Calculated properties

| Compound | Symmetry | System | Method | Result | experiment |
|---|---|---|---|---|---|
| ordered Si$_{0.5}$Ge$_{0.5}$ | P6$_3$/mmc | - | PBE | V/N 18 Å3/atom | - |
| TiSi$_3$C$_4$ | P3m1 | +1.6% (0001) biaxial strain | PBEsol | out-of-plane strain normal to (0001) -0.611 % | - |
| SbFeO$_2$S | Pmm2 | - | rev-vdW-DF2 | magnetization M 0.6 μ_B/atom | - |
| ferroelectric LiNbO$_3$ | - | - | PET-OMat-S (machine-learned potential) | V/N 11 Å3/atom | volume 10.63 Å³/atom (293 K, diffraction) |